Relaxed structures from a DFT study of interstitial Mn in Sb2Te3 (R-3m)

They can include metastable forms and reference structures, such as a clean host or a free molecule. Learned potentials proposed many of the starting structures, and made any amorphous part.

A periodic cell (MnSb20Te30, charge +3, atomic moments summing to 2.5 μB), relaxed in r2SCAN+rVV10 with forces of up to 0.11 eV/Å left:
51
Lattice="10.7161 -3.7122 0 -4.2864 2.4748 -10.3073 0 14.8487 0" pbc="T T T"
Te -4.279 2.495 -10.303
Te -2.072 13.6 -10.29
Te 2.145 13.613 -10.257
Sb 2.221 1.336 -8.46
Sb -2.17 8.474 -8.463
Sb 0.015 4.952 -8.381
Sb 6.373 8.627 -8.428
Sb 4.144 12.48 -8.422
Sb -2.154 16.219 -8.392
Sb 6.382 1.239 -8.314
Sb 4.273 5.005 -8.312
Sb 2.1 8.691 -8.312
Sb -0.136 12.368 -8.093
Te -2.161 3.793 -6.663
Te 2.158 3.759 -6.662
Te -0.022 7.417 -6.666
Te 4.244 0.037 -6.644
Te 6.398 3.733 -6.649
Te 4.236 7.478 -6.629
Te -2.36 10.942 -6.56
Te 6.589 11.049 -6.641
Te 2.106 11.166 -6.586
Te 0.032 15.355 -6.433
Mn -1.748 13.494 -6.13
Te 6.505 -1.222 -3.71
Te 0.063 2.525 -3.717
Te 4.337 2.469 -3.749
Te 8.586 2.505 -3.711
Te 2.186 6.208 -3.721
Te 6.409 6.192 -3.676
Te -0.002 9.922 -3.678
Te 4.326 9.896 -3.707
Te 2.175 13.583 -3.725
Te 8.64 9.872 -3.485
Sb 2.172 1.245 -2.109
Sb 0.034 5.012 -2.072
Sb 4.295 12.404 -2.085
Sb 6.414 1.307 -2.013
Sb 8.572 4.969 -1.984
Sb 6.321 8.61 -1.95
Sb 2.132 8.676 -2.007
Sb 8.542 -2.363 -1.922
Sb 4.27 5.003 -1.945
Sb 0.086 12.314 -1.867
Te 4.263 7.402 -0.054
Te 4.313 0.019 -0.039
Te 8.584 0.078 -0.007
Te 2.122 3.695 -0.026
Te 6.429 3.748 -0.024
Te 0.012 7.416 -0.048
Te 8.593 7.44 -0.007

A periodic cell (MnSb20Te30, charge +3, atomic moments summing to 3.9 μB), relaxed in r2SCAN+rVV10:
51
Lattice="10.7161 -3.7122 0 -4.2864 2.4748 -10.3073 0 14.8487 0" pbc="T T T"
Te -2.156 6.178 -10.3
Te 2.157 6.205 -10.293
Te -0.011 9.9 -10.272
Te 2.141 13.637 -10.263
Sb 6.451 8.653 -8.518
Sb 4.288 4.869 -8.351
Sb -2.093 16.101 -8.388
Sb 6.421 1.163 -8.33
Sb 2.149 1.254 -8.267
Sb -0.001 4.968 -8.313
Sb -2.196 8.551 -8.296
Sb 2.093 8.705 -8.327
Sb 0.039 12.441 -8.326
Sb 4.232 12.379 -8.326
Te 4.302 7.423 -6.655
Te 6.434 11.139 -6.671
Te -2.186 11.151 -6.659
Te 4.268 0.009 -6.602
Te -2.145 3.704 -6.627
Te 2.139 3.744 -6.608
Te 6.402 3.66 -6.625
Te -0.025 7.44 -6.606
Te 2.104 11.169 -6.603
Te -0.018 14.888 -6.608
Mn 6.414 8.665 -5.173
Te 6.461 -1.188 -3.695
Te 0.006 2.445 -3.706
Te 4.291 2.482 -3.682
Te 8.593 2.471 -3.704
Te 2.162 6.146 -3.703
Te 0.041 9.865 -3.705
Te 8.561 9.883 -3.663
Te 2.171 13.6 -3.699
Te 6.429 6.188 -3.63
Te 4.333 9.881 -3.645
Sb 8.571 -2.416 -1.993
Sb 2.144 1.223 -1.99
Sb 6.447 1.316 -1.983
Sb -0.008 4.927 -2.034
Sb 8.628 4.948 -1.977
Sb 2.104 8.59 -1.987
Sb 0.057 12.33 -1.971
Sb 4.341 12.491 -2.011
Sb 4.238 4.935 -1.933
Sb 6.403 8.669 -1.793
Te 4.299 0.013 -0.01
Te 8.574 -0.003 -0.005
Te 0.006 7.395 -0.042
Te 8.574 7.425 -0.002
Te 2.162 11.131 -0.036
Te 10.706 11.115 -0.019

A periodic cell (MnSb20Te30, charge +1, atomic moments summing to 3.9 μB), relaxed in r2SCAN+rVV10 with forces of up to 0.12 eV/Å left:
51
Lattice="10.7161 -3.7122 0 -4.2864 2.4748 -10.3073 0 14.8487 0" pbc="T T T"
Te 2.155 6.222 -10.296
Te -0.004 9.92 -10.282
Te 2.136 13.644 -10.298
Sb 6.394 8.701 -8.47
Sb 2.166 1.215 -8.378
Sb -2.14 8.644 -8.36
Sb 2.098 8.743 -8.378
Sb 0.027 12.438 -8.358
Sb -2.11 16.108 -8.375
Sb 6.437 1.219 -8.347
Sb 4.308 4.923 -8.27
Sb 0.04 4.988 -8.291
Sb 4.27 12.389 -8.348
Te 4.281 0.009 -6.651
Te -2.2 11.19 -6.666
Te 6.421 11.15 -6.656
Te -0.004 14.895 -6.654
Te -2.148 3.721 -6.645
Te 6.416 3.67 -6.63
Te 2.144 3.753 -6.619
Te -0.027 7.481 -6.627
Te 4.309 7.486 -6.613
Te 2.096 11.19 -6.642
Mn 6.465 8.557 -4.903
Te 6.455 5.956 -3.806
Te 6.442 -1.176 -3.666
Te -0.004 2.489 -3.672
Te 8.595 2.472 -3.679
Te 2.164 6.168 -3.696
Te 0.028 9.892 -3.701
Te 4.252 9.96 -3.712
Te 8.655 9.985 -3.746
Te 2.175 13.63 -3.685
Te 4.285 2.497 -3.65
Sb 6.422 8.703 -2.118
Sb 2.122 1.262 -1.982
Sb 6.426 1.318 -1.963
Sb 0.007 4.971 -1.996
Sb 8.602 4.958 -1.979
Sb 2.077 8.628 -1.985
Sb 0.034 12.368 -1.97
Sb 4.307 12.498 -1.962
Sb 8.553 -2.369 -1.939
Sb 4.246 4.952 -1.913
Te 4.291 0.028 -0.008
Te 8.58 0.029 -0.003
Te 2.151 3.726 -0.006
Te -0.004 7.438 -0.03
Te 8.559 7.45 -0.035
Te 10.701 11.142 -0.021
Te 2.135 11.154 -0.044

A periodic cell (MnSb20Te30, charge +5, atomic moments summing to 2.4 μB), relaxed in r2SCAN+rVV10:
51
Lattice="10.7161 -3.7122 0 -4.2864 2.4748 -10.3073 0 14.8487 0" pbc="T T T"
Te -4.254 2.51 -10.28
Te 4.337 2.589 -10.274
Te 2.158 6.209 -10.306
Te -0.032 9.886 -10.279
Te -2.077 13.588 -10.296
Te 2.154 13.624 -10.266
Sb 2.298 1.39 -8.463
Sb -2.142 8.444 -8.452
Sb 4.151 12.488 -8.457
Sb 6.399 8.625 -8.441
Sb -2.135 16.168 -8.436
Sb 0.036 4.947 -8.349
Sb 2.125 8.666 -8.297
Sb 0.051 12.338 -8.303
Sb 6.435 1.221 -8.239
Sb 4.307 5.02 -8.208
Te 6.43 11.119 -6.671
Te 4.244 0.022 -6.64
Te -2.132 3.709 -6.632
Te 2.141 3.734 -6.612
Te 6.436 3.736 -6.588
Te -0.011 7.411 -6.638
Te 4.29 7.49 -6.602
Te -2.182 11.039 -6.643
Te 2.15 11.143 -6.62
Te 0.042 14.906 -6.633
Mn -2.1 13.57 -5.894
Te 6.482 -1.185 -3.691
Te 0.016 2.476 -3.692
Te 4.316 2.493 -3.704
Te 8.607 2.495 -3.722
Te 2.22 6.197 -3.74
Te 6.453 6.17 -3.684
Te 0.027 9.93 -3.668
Te 4.326 9.903 -3.703
Te 2.185 13.597 -3.698
Te 8.592 9.936 -3.311
Sb 2.166 1.227 -2.059
Sb 0.069 5.024 -2.122
Sb 4.303 12.407 -2.076
Sb 6.441 1.32 -1.991
Sb 4.316 4.934 -1.964
Sb 8.605 4.962 -1.98
Sb 2.149 8.666 -2.019
Sb 8.574 -2.25 -1.886
Sb 6.308 8.562 -1.933
Sb 0.125 12.301 -1.822
Te 4.316 0.016 -0.02
Te 2.135 3.671 0
Te 0.002 7.396 -0.026
Te 8.585 7.428 -0.017

A periodic cell (MnSb20Te30, charge +5, atomic moments summing to 3.9 μB), relaxed in r2SCAN+rVV10:
51
Lattice="10.7161 -3.7122 0 -4.2864 2.4748 -10.3073 0 14.8487 0" pbc="T T T"
Te 0.006 2.482 -10.295
Te 2.156 6.2 -10.276
Te 0 9.899 -10.27
Te 2.138 13.654 -10.252
Sb 6.439 8.637 -8.518
Sb -2.088 16.101 -8.373
Sb 6.415 1.156 -8.331
Sb 2.14 1.26 -8.254
Sb 4.281 4.87 -8.327
Sb 0.004 4.956 -8.306
Sb -2.195 8.54 -8.26
Sb 2.09 8.7 -8.33
Sb 0.031 12.442 -8.338
Sb 4.205 12.382 -8.337
Te -2.188 11.143 -6.661
Te 6.429 11.075 -6.681
Te 4.282 -0.01 -6.606
Te 6.405 3.633 -6.614
Te -2.144 3.682 -6.623
Te 2.136 3.752 -6.587
Te -0.012 7.437 -6.59
Te 4.303 7.412 -6.642
Te 2.093 11.178 -6.6
Te -0.027 14.883 -6.603
Mn 6.425 8.653 -5.156
Te 6.454 -1.16 -3.698
Te 0.009 2.434 -3.724
Te 4.29 2.504 -3.686
Te 8.579 2.484 -3.702
Te 2.172 6.155 -3.71
Te 0.051 9.857 -3.71
Te 8.558 9.905 -3.678
Te 2.161 13.601 -3.717
Te 6.432 6.243 -3.626
Te 4.333 9.893 -3.648
Sb 0.005 4.926 -2.052
Sb 8.58 -2.403 -2
Sb 2.141 1.231 -2
Sb 6.448 1.32 -1.98
Sb 8.659 4.939 -1.969
Sb 2.116 8.594 -1.979
Sb 0.056 12.337 -1.982
Sb 4.341 12.496 -2.045
Sb 4.229 4.934 -1.943
Sb 6.42 8.686 -1.791
Te 0.008 7.38 -0.058
Te 8.574 -0.002 -0.004
Te 2.139 3.706 -0.014
Te 8.574 7.425 -0.002
Te 2.145 11.137 -0.041
Te -0.011 14.835 -0.037

A periodic cell (MnSb20Te30, charge +2, atomic moments summing to 4.5 μB), relaxed in r2SCAN+rVV10:
51
Lattice="10.7161 -3.7122 0 -4.2864 2.4748 -10.3073 0 14.8487 0" pbc="T T T"
Te 2.159 6.23 -10.303
Te -0.025 9.922 -10.278
Te 2.14 13.662 -10.28
Sb 6.458 8.678 -8.536
Sb 2.093 8.736 -8.36
Sb 4.25 12.4 -8.351
Sb -2.088 16.118 -8.402
Sb 6.427 1.181 -8.343
Sb 2.167 1.282 -8.3
Sb 4.304 4.907 -8.34
Sb 0.014 4.988 -8.331
Sb -2.18 8.566 -8.326
Sb 0.049 12.472 -8.34
Te -2.14 3.719 -6.651
Te 4.303 7.462 -6.675
Te 6.431 11.149 -6.703
Te -2.201 11.176 -6.692
Te 4.273 0.018 -6.622
Te 6.41 3.685 -6.638
Te 2.143 3.754 -6.626
Te -0.027 7.461 -6.625
Te 2.106 11.192 -6.623
Te -0.01 14.911 -6.63
Mn 6.44 8.659 -5.143
Te 6.455 -1.173 -3.678
Te 0.002 2.469 -3.695
Te 4.286 2.503 -3.671
Te 8.589 2.486 -3.71
Te 2.16 6.163 -3.696
Te 0.037 9.884 -3.71
Te 8.551 9.913 -3.655
Te 2.172 13.617 -3.703
Te 6.425 6.195 -3.634
Te 4.342 9.896 -3.65
Sb 8.56 -2.379 -1.958
Sb 2.131 1.237 -1.997
Sb 6.433 1.329 -1.979
Sb -0.017 4.951 -2.035
Sb 8.617 4.956 -1.983
Sb 2.093 8.606 -1.988
Sb 0.048 12.346 -1.982
Sb 4.326 12.5 -2
Sb 4.23 4.951 -1.916
Sb 6.403 8.686 -1.798
Te 0.001 7.415 -0.052
Te 2.162 11.156 -0.053
Te 4.303 0.032 -0.018
Te 8.576 0.022 -0.007
Te 2.13 3.714 0
Te 8.573 7.444 -0.016
Te 10.704 11.136 -0.023

A periodic cell (MnSb20Te30, charge +4, atomic moments summing to 3.1 μB), relaxed in r2SCAN+rVV10:
51
Lattice="10.7161 -3.7122 0 -4.2864 2.4748 -10.3073 0 14.8487 0" pbc="T T T"
Te -4.248 2.512 -10.293
Te 4.319 2.589 -10.287
Te -0.034 9.889 -10.29
Te 2.136 13.635 -10.296
Sb 2.286 1.387 -8.483
Sb -2.155 8.458 -8.484
Sb 4.165 12.484 -8.494
Sb 6.384 8.66 -8.425
Sb -2.138 16.174 -8.417
Sb 0.029 4.957 -8.34
Sb 2.115 8.669 -8.298
Sb 0.049 12.342 -8.327
Sb 6.432 1.218 -8.245
Sb 4.294 5.029 -8.222
Te 4.251 0.025 -6.652
Te -2.164 11.06 -6.661
Te 6.361 11.172 -6.656
Te -2.152 3.732 -6.622
Te 2.139 3.739 -6.624
Te 6.438 3.743 -6.607
Te -0.034 7.437 -6.645
Te 4.277 7.498 -6.602
Te 2.14 11.165 -6.636
Te 0.059 14.906 -6.634
Mn -2.14 13.611 -5.942
Te 6.47 -1.197 -3.697
Te -0.005 2.485 -3.698
Te 4.312 2.486 -3.721
Te 8.605 2.491 -3.734
Te 2.184 6.209 -3.741
Te 6.442 6.178 -3.702
Te 0.033 9.917 -3.689
Te 4.299 9.903 -3.71
Te 2.18 13.591 -3.718
Te 8.554 9.942 -3.342
Sb 2.158 1.221 -2.096
Sb 0.054 5.035 -2.11
Sb 4.291 12.42 -2.075
Sb 6.443 1.323 -2
Sb 4.301 4.934 -1.989
Sb 8.59 4.972 -2.007
Sb 6.296 8.574 -1.953
Sb 2.126 8.683 -2.013
Sb 8.563 -2.267 -1.901
Sb 0.105 12.309 -1.841
Te 4.304 0.018 -0.025
Te 2.14 3.676 -0.016
Te 6.429 3.742 -0.013
Te 10.694 3.708 -0.034
Te 8.569 7.438 -0.027
Te 2.179 11.129 0.001

A periodic cell (MnSb20Te30, charge +4, atomic moments summing to 4.4 μB), relaxed in r2SCAN+rVV10 with forces of up to 0.11 eV/Å left:
51
Lattice="10.7161 -3.7122 0 -4.2864 2.4748 -10.3073 0 14.8487 0" pbc="T T T"
Te -4.266 2.506 -10.292
Te 4.313 2.593 -10.282
Te -0.019 9.888 -10.286
Te -2.096 13.608 -10.294
Te 2.121 13.631 -10.293
Sb 2.272 1.374 -8.497
Sb -2.173 8.473 -8.504
Sb 4.158 12.47 -8.504
Sb 6.382 8.652 -8.396
Sb -2.152 16.162 -8.389
Sb 0.012 4.951 -8.332
Sb 2.102 8.655 -8.271
Sb 0.028 12.34 -8.281
Sb 6.411 1.228 -8.238
Sb 4.286 5.03 -8.218
Te 4.244 0.037 -6.651
Te -2.155 3.747 -6.603
Te 6.423 3.75 -6.595
Te 2.141 3.755 -6.616
Te -0.039 7.424 -6.638
Te 4.279 7.499 -6.573
Te -2.178 11.028 -6.633
Te 2.147 11.163 -6.622
Te 6.356 11.191 -6.649
Te 0.088 14.952 -6.623
Mn -2.126 13.615 -5.979
Te 6.474 -1.197 -3.712
Te 0.012 2.485 -3.732
Te 4.309 2.483 -3.745
Te 8.592 2.481 -3.748
Te 2.2 6.206 -3.749
Te 6.438 6.163 -3.714
Te 0.032 9.907 -3.697
Te 4.3 9.894 -3.717
Te 2.165 13.589 -3.739
Te 8.581 9.946 -3.352
Sb 2.171 1.229 -2.119
Sb 0.079 5.03 -2.121
Sb 4.289 12.43 -2.09
Sb 6.444 1.31 -2.006
Sb 4.312 4.943 -1.983
Sb 8.6 4.969 -2.031
Sb 6.318 8.6 -1.963
Sb 2.139 8.692 -2.002
Sb 8.582 -2.28 -1.909
Sb 0.101 12.317 -1.836
Te 4.289 0.016 -0.03
Te 2.134 3.679 -0.029
Te 6.432 3.737 -0.004
Te -0.006 7.423 -0.03
Te 8.579 7.425 -0.023

A periodic cell (MnSb20Te30, charge +1, atomic moments summing to 3.9 μB), relaxed in r2SCAN+rVV10 with forces of up to 0.11 eV/Å left:
51
Lattice="10.7161 -3.7122 0 -4.2864 2.4748 -10.3073 0 14.8487 0" pbc="T T T"
Sb 6.436 1.114 -8.406
Sb 2.158 1.212 -8.391
Sb -0.024 4.797 -8.423
Sb 4.253 4.956 -8.353
Sb 2.178 8.686 -8.37
Sb 6.383 8.662 -8.394
Sb 4.256 12.349 -8.381
Sb 0.013 12.374 -8.434
Sb -2.158 16 -8.405
Sb -2.124 8.579 -8.337
Te 4.278 -0.019 -6.687
Te -2.163 3.636 -6.7
Te 2.105 3.685 -6.668
Te -0.022 7.357 -6.663
Te 6.373 11.141 -6.696
Te 2.1 11.155 -6.663
Te -0.003 14.838 -6.72
Te 6.393 3.644 -6.616
Te 4.24 7.436 -6.65
Te -2.184 11.494 -6.523
Mn -2.183 8.937 -5.588
Te -0.052 9.83 -3.751
Te 2.128 13.543 -3.768
Te 6.42 -1.242 -3.704
Te 4.301 2.424 -3.708
Te 8.58 2.429 -3.693
Te -0.005 2.465 -3.703
Te 2.175 6.123 -3.722
Te 6.503 6.117 -3.714
Te 4.304 9.827 -3.747
Te 8.58 9.972 -3.719
Sb 4.233 12.318 -2.087
Sb -0.031 12.396 -2.092
Sb 8.55 -2.448 -1.987
Sb 2.117 1.248 -2.011
Sb 6.403 1.209 -1.973
Sb -0.004 4.932 -2.013
Sb 4.251 4.874 -1.996
Sb 2.174 8.565 -1.992
Sb 6.429 8.676 -2.029
Sb 8.593 4.89 -1.906
Te 2.155 3.63 -0.089
Te 4.282 7.404 -0.081
Te 2.109 11.099 -0.067
Te 6.407 11.126 -0.059
Te -0.017 14.825 -0.052
Te 4.267 -0.049 -0.047
Te 8.587 0.004 -0.021
Te 6.426 3.692 0.001
Te 0.007 7.395 -0.023
Te 8.55 7.409 -0.035

A periodic cell (MnSb20Te30, charge +1, atomic moments summing to 3.9 μB), relaxed in r2SCAN+rVV10 with forces of up to 0.13 eV/Å left:
51
Lattice="10.7161 -3.7122 0 -4.2864 2.4748 -10.3073 0 14.8487 0" pbc="T T T"
Te 2.159 6.196 -10.298
Te 0.016 9.908 -10.282
Te 4.297 9.895 -10.3
Sb -2.147 8.562 -8.365
Sb 2.106 8.703 -8.362
Sb 0.066 12.425 -8.36
Sb -2.097 16.099 -8.396
Sb 2.15 1.22 -8.342
Sb 6.435 1.18 -8.344
Sb 4.307 4.87 -8.34
Sb 0.03 4.952 -8.314
Sb 6.422 8.65 -8.251
Sb 4.267 12.376 -8.349
Te -2.142 3.703 -6.659
Te -2.126 11.111 -6.658
Te 4.273 0.009 -6.644
Te 2.149 3.714 -6.641
Te 6.429 3.677 -6.643
Te -0.025 7.436 -6.629
Te 4.21 7.382 -6.562
Te 2.112 11.163 -6.629
Te 6.409 11.299 -6.552
Te -0.009 14.885 -6.629
Mn 6.405 8.696 -5.264
Te 6.437 -1.195 -3.679
Te 0 2.463 -3.687
Te 4.291 2.489 -3.661
Te 8.582 2.474 -3.665
Te 6.449 6.136 -3.704
Te 2.15 6.156 -3.671
Te 0.045 9.869 -3.677
Te 8.586 9.889 -3.733
Te 2.169 13.584 -3.687
Te 4.323 9.886 -3.647
Sb 8.553 -2.41 -2.011
Sb 2.106 1.225 -2.014
Sb 6.422 1.286 -1.967
Sb -0.017 4.982 -1.955
Sb 8.595 4.953 -1.964
Sb 6.457 8.651 -1.95
Sb 4.239 4.94 -1.924
Sb 2.095 8.615 -1.947
Sb 0.041 12.321 -1.946
Sb 4.286 12.44 -1.95
Te 4.282 0.005 0.001
Te 8.573 -0.003 -0.004
Te 2.146 3.701 -0.009
Te 0.002 7.42 -0.009
Te 2.133 11.13 -0.026
Te 6.438 11.139 -0.002
Te 10.707 11.126 -0.018

A periodic cell (MnSb20Te30, charge +1, atomic moments summing to 3.9 μB), relaxed in r2SCAN+rVV10 with forces of up to 0.11 eV/Å left:
51
Lattice="10.7161 -3.7122 0 -4.2864 2.4748 -10.3073 0 14.8487 0" pbc="T T T"
Te 2.16 6.226 -10.298
Te -0.004 9.921 -10.283
Te 2.128 13.678 -10.288
Sb 6.398 8.71 -8.472
Sb 2.161 1.222 -8.365
Sb 6.436 1.216 -8.365
Sb -2.146 8.641 -8.351
Sb 2.1 8.752 -8.376
Sb 0.032 12.445 -8.369
Sb -2.122 16.109 -8.382
Sb 4.306 4.934 -8.266
Sb 0.038 4.995 -8.29
Sb 4.278 12.387 -8.346
Te 4.282 0.008 -6.656
Te -2.148 3.719 -6.656
Te -2.219 11.201 -6.666
Te 6.417 11.17 -6.666
Te -0.014 14.895 -6.656
Te 6.411 3.652 -6.639
Te 2.14 3.769 -6.609
Te -0.028 7.491 -6.623
Te 4.321 7.493 -6.611
Te 2.098 11.196 -6.641
Mn 6.492 8.433 -4.818
Te 6.454 5.871 -3.83
Te 6.438 -1.167 -3.666
Te -0.006 2.49 -3.677
Te 4.278 2.493 -3.651
Te 8.607 2.47 -3.68
Te 2.169 6.167 -3.7
Te 0.033 9.89 -3.712
Te 4.293 9.959 -3.705
Te 8.619 9.98 -3.749
Te 2.171 13.634 -3.693
Sb 6.412 8.729 -2.057
Sb 2.12 1.262 -1.977
Sb 6.425 1.324 -1.962
Sb 0.009 4.972 -1.997
Sb 8.607 4.952 -1.978
Sb 2.092 8.636 -1.995
Sb 0.029 12.37 -1.997
Sb 4.304 12.51 -1.956
Sb 8.555 -2.351 -1.945
Sb 4.252 4.949 -1.925
Te 2.137 11.155 -0.053
Te 4.292 0.04 -0.012
Te 8.576 0.032 -0.007
Te 2.151 3.724 -0.003
Te 0.005 7.439 -0.03
Te 8.556 7.454 -0.04
Te 10.696 11.137 -0.033

A periodic cell (MnSb20Te30, charge +1, atomic moments summing to 4 μB), relaxed in r2SCAN+rVV10 with forces of up to 0.14 eV/Å left:
51
Lattice="10.7161 -3.7122 0 -4.2864 2.4748 -10.3073 0 14.8487 0" pbc="T T T"
Sb -2.15 8.685 -8.455
Sb 6.436 1.195 -8.364
Sb 2.156 1.254 -8.361
Sb -0.028 4.868 -8.378
Sb 4.214 5.024 -8.378
Sb 2.179 8.744 -8.374
Sb 6.372 8.688 -8.381
Sb 0.042 12.412 -8.429
Sb -2.149 16.05 -8.374
Sb 4.292 12.395 -8.346
Te 4.269 0.042 -6.67
Te -2.16 3.712 -6.671
Te 2.089 3.758 -6.66
Te -0.074 7.476 -6.714
Te -2.181 11.226 -6.66
Te 2.118 11.201 -6.662
Te 6.403 11.168 -6.668
Te -0.017 14.865 -6.686
Te 6.39 3.739 -6.631
Te 4.227 7.477 -6.645
Mn 8.524 4.992 -5.218
Te 6.411 -1.201 -3.683
Te -0.01 2.503 -3.695
Te 4.271 2.469 -3.695
Te 8.569 2.461 -3.685
Te 2.158 6.185 -3.715
Te -0.025 9.915 -3.73
Te 4.299 9.897 -3.706
Te 8.56 9.953 -3.694
Te 2.125 13.618 -3.698
Te 6.468 6.184 -3.648
Sb 8.544 -2.386 -1.993
Sb 2.1 1.273 -2.014
Sb 4.209 4.924 -1.985
Sb 0.01 4.976 -1.981
Sb 2.17 8.634 -1.987
Sb 6.421 8.791 -1.993
Sb 4.238 12.404 -2.01
Sb -0.04 12.456 -2.008
Sb 6.357 1.255 -1.94
Sb 8.552 4.981 -1.887
Te 4.265 7.435 -0.058
Te 10.698 -3.686 -0.03
Te 4.264 0.013 -0.034
Te 8.567 0.043 -0.02
Te 2.125 3.715 -0.041
Te 10.698 3.74 -0.027
Te 6.409 3.757 0
Te 8.552 7.475 -0.015
Te 2.114 11.149 -0.038
Te 6.417 11.178 -0.03

A periodic cell (MnSb20Te30, charge +1, atomic moments summing to 4 μB), relaxed in r2SCAN+rVV10:
51
Lattice="10.7161 -3.7122 0 -4.2864 2.4748 -10.3073 0 14.8487 0" pbc="T T T"
Te 2.158 6.231 -10.305
Te -0.021 9.923 -10.28
Te 2.13 13.663 -10.275
Sb 6.446 8.679 -8.512
Sb 0.019 4.947 -8.377
Sb 4.32 4.905 -8.359
Sb 4.227 12.398 -8.369
Sb 0.035 12.465 -8.358
Sb -2.096 16.12 -8.404
Sb 6.441 1.187 -8.343
Sb 2.165 1.27 -8.285
Sb -2.154 8.579 -8.313
Sb 2.082 8.74 -8.337
Te -2.139 3.724 -6.651
Te 4.327 7.454 -6.655
Te 6.417 11.163 -6.706
Te 4.28 0.028 -6.628
Te 6.42 3.701 -6.648
Te 2.142 3.781 -6.642
Te -0.026 7.469 -6.635
Te -2.203 11.224 -6.649
Te 2.109 11.191 -6.615
Te -0.017 14.898 -6.639
Mn 6.434 8.672 -5.158
Te 6.445 -1.188 -3.676
Te 0.003 2.443 -3.685
Te 4.284 2.495 -3.674
Te 8.582 2.483 -3.699
Te 2.164 6.172 -3.689
Te 4.347 9.847 -3.681
Te 0.034 9.885 -3.71
Te 8.534 9.912 -3.674
Te 2.173 13.605 -3.69
Te 6.444 6.197 -3.62
Sb 8.542 -2.387 -1.964
Sb 6.423 1.325 -1.982
Sb -0.021 4.956 -2.042
Sb 8.635 4.963 -1.959
Sb 2.109 8.609 -1.971
Sb 0.062 12.338 -1.993
Sb 4.299 12.491 -2.015
Sb 2.124 1.28 -1.949
Sb 4.236 4.949 -1.924
Sb 6.416 8.687 -1.814
Te 0.012 7.414 -0.05
Te 4.299 0.026 -0.014
Te 8.574 0.02 -0.01
Te 2.132 3.725 -0.006
Te 8.574 7.443 -0.014
Te 10.703 11.133 -0.021
Te 2.162 11.15 -0.05

A periodic cell (MnSb38Te57, charge +1, atomic moments summing to 3.9 μB), relaxed in r2SCAN+rVV10:
96
Lattice="-4.2864 9.8991 -10.3073 -15.0026 3.7122 0 -4.2864 12.3739 10.3073" pbc="T T T"
Sb -12.879 12.333 -8.388
Sb -8.578 12.322 -8.394
Sb -17.174 12.365 -8.381
Te -4.296 7.417 -6.705
Te -15.012 11.123 -6.701
Te -10.71 11.117 -6.7
Te -6.426 11.117 -6.704
Te -17.143 14.835 -6.699
Te -12.858 14.779 -6.699
Te -8.59 14.847 -6.681
Te -12.868 17.12 -3.768
Te -10.726 6.194 -3.68
Te -6.427 6.205 -3.676
Te -17.142 9.913 -3.662
Te -12.859 9.902 -3.677
Te -8.573 9.895 -3.684
Te -4.283 9.891 -3.675
Te -10.704 13.596 -3.666
Te -6.439 13.608 -3.689
Te -17.167 17.302 -3.679
Te -8.564 17.317 -3.68
Te -15.022 13.603 -3.646
Sb -12.87 19.821 -2.092
Sb -12.858 4.968 -1.975
Sb -8.57 4.968 -2.019
Sb -4.269 4.997 -1.979
Sb -14.972 8.679 -1.979
Sb -10.706 8.668 -2.004
Sb -6.425 8.671 -1.993
Sb -17.157 12.371 -1.976
Sb -12.861 12.386 -2.004
Sb -8.564 12.374 -2.004
Sb -19.292 16.092 -2.017
Sb -15.037 16.092 -1.975
Sb -10.645 16.076 -1.964
Sb -6.426 16.09 -1.993
Sb -8.538 19.784 -1.978
Sb -17.18 19.771 -1.948
Te -10.722 18.558 -0.058
Te -21.443 22.274 -0.054
Te -17.144 22.25 -0.051
Te -10.714 3.721 -0.018
Te -6.432 3.718 -0.025
Te -2.143 3.72 -0.032
Te -12.849 7.434 -0.015
Te -8.579 7.422 -0.033
Te -4.303 7.44 -0.002
Te -14.998 11.136 0.003
Te -10.729 11.139 -0.029
Te -6.424 11.143 -0.015
Te -12.859 14.848 -0.024
Te -8.571 14.837 -0.038
Te -17.168 14.858 -0.018
Te -19.293 18.549 -0.038
Te -15.001 18.554 -0.045
Te -12.857 22.285 -0.043
Sb -8.597 9.895 1.808
Sb -10.706 6.138 1.928
Sb -15.009 6.179 1.932
Sb -12.904 9.92 1.938
Sb -15.016 13.618 1.933
Sb -10.772 13.604 1.919
Sb -17.106 17.34 1.883
Sb -12.86 17.315 1.934
Sb -8.61 17.316 1.907
Sb -19.296 21.02 1.941
Sb -15.012 21.032 1.931
Sb -10.725 21.019 1.922
Sb -6.454 6.147 1.951
Sb -17.19 9.909 1.973
Sb -4.284 9.948 1.962
Sb -6.409 13.586 1.988
Te -15.015 8.658 3.619
Te -6.49 8.688 3.631
Te -8.584 12.333 3.622
Te -17.145 12.39 3.632
Te -12.881 12.393 3.62
Te -19.267 16.107 3.638
Te -15.002 16.102 3.607
Te -10.721 16.083 3.609
Te -6.431 16.087 3.611
Te -17.148 19.802 3.6
Te -12.855 19.801 3.604
Te -10.66 8.689 3.652
Mn -8.52 9.821 5.451
Te -6.315 11.237 6.533
Te -15.002 11.133 6.641
Te -10.792 11.194 6.597
Te -17.138 14.859 6.645
Te -12.852 14.875 6.64
Te -8.571 14.892 6.641
Te -19.285 18.593 6.65
Sb -14.99 13.616 8.303
Sb -10.683 13.684 8.346
Sb -6.424 13.698 8.346
Te -4.288 12.377 10.269
